Within PBEsol, AlPt2Zn2Ga2 (R-3m) is found to have a DOS near EF (about ±0.2 eV) of 0.298 states/eV per atom. Cs2TiCl4Br2 (C2/m) was studied in vdW-DF2, where its elastic Debye temperature θD equals 149.7 K. Within N12-SX, NbSi (Cmcm) (on the lattice of ZrSi) is found to have a DOS near EF (about ±0.2 eV) of 0.461 states/eV per atom and an average electron speed at the Fermi level of 6.096 10⁵ m/s. Within LDA, Cd2HgZnS3Se (Pm) is found to have an effective mass of electrons of 0.07 m₀. Within HSE06, TiSi2C3 (P3m1) (-0.5% (10-10) biaxial strain) is found to have a calculated VBM–CBM gap of 2.0 eV. Within r²SCAN, MgInAlTe4 (I-4) is found to have a lowest Γ-point phonon frequency excluding acoustic modes (imaginary reported as negative) of 54.13 cm⁻¹, a Tr(κL)/3 at 300 K of 4.063 W m⁻¹ K⁻¹, a 300 K lattice thermal conductivity (LTC) transverse to the c axis of 3.504 W m⁻¹ K⁻¹, a c-axis lattice thermal conductivity at 300 K of 5.180 W m⁻¹ K⁻¹ and an orientation-averaged phonon thermal conductivity at 300 K for isotopically pure material of 4.142 W m⁻¹ K⁻¹. CdPb5Se3Te3 (P3m1) was studied in r²SCAN (remark: without LO-TO splitting), where its highest phonon wavenumber at q = 0 (without LO–TO splitting) equals 139 cm⁻¹. LuZrTi2P2 (I4mm) (-0.75% (001) biaxial strain) was studied in r²SCAN, where its V/N equals 17 Å^3/atom. Within r²SCAN, BaHfN2O8 (C2/m) is found to have a lowest Γ-point phonon frequency excluding acoustic modes (imaginary reported as negative) of -76.24 cm⁻¹, a mean high-frequency relative permittivity of 3.219 and a n∞ (orientational average) of 1.794. When BeSe (F-43m) is measured, the highest zone-centre phonon is 501 cm⁻¹ (film, Raman scattering). Within r2SCAN+D4, B3 BeSe (remark: without LO-TO splitting) is found to have a highest phonon wavenumber at q = 0 (without LO–TO splitting) of 504 cm⁻¹. Zn2Ge2P2SbAs (P1) (+0.8% (001) biaxial strain) was studied in DD-RSH-CAM+SOC, where its calculated VBM–CBM gap equals 1.0 eV. Within SevenNet-l3i5 (machine-learned potential), Nb2W2CN (I-4m2) is found to have a bulk elastic modulus of 196 GPa. Within PET-MAD-S 1.6 (machine-learned potential), MgRhZn (Pm) (remark: doubtful) is found to have a lowest Γ-point phonon frequency excluding acoustic modes (imaginary reported as negative) of 68.22 cm⁻¹. Within LDA, TiTaNbAl (F-43m) is found to have a bulk elastic modulus of 170 GPa. NbAuLi (Cmme) was studied in SevenNet-0 (machine-learned potential) (remark: doubtful: it relaxed to a cell whose proportions differ from the given one's by over 8%), where its bulk elastic modulus equals 70 GPa. Within r²SCAN, RbNaBr2 (R-3m) is found to have an εs of 6. Within r²SCAN, ZnGa2SnN4 (Pmm2) is found to have a V/N of 12 Å^3/atom. Within TPSSh, TiAuGa (F-43m) (-2.4% (001) biaxial strain) is found to have a calculated Eg^dir of 1.093 eV. AgInRuH6 (P312) was studied in r²SCAN (remark: doubtful: the cell is unstable against strain in DFT), where its c11 equals 155.8 GPa, its c12 equals 89.92 GPa, its c13 equals 29.40 GPa, its c33 equals 83.46 GPa and its c44 equals -4.32 GPa. Within revPBE0+SOC, BeCuGaSe3 (Cm) is found to have a V/N of 21 Å^3/atom. NaRa2O6I (Fm-3m) was studied in HSE06 (remark: doubtful), where its harmonic mean of the directional hole effective masses equals 2.538 m₀. SrPbSn2O6 (R3) was studied in r²SCAN, where its εs equals 14. Within LDA, CdCoS2 (P-4m2) (remark: not the ground state) is found to have a maximum local spin moment of 2.230 μ_B. Within PET-MAD-S 1.6 (machine-learned potential), Li2HgSiSSe3 (Cm) is found to have a lowest Γ-point phonon frequency excluding acoustic modes (imaginary reported as negative) of 44.35 cm⁻¹.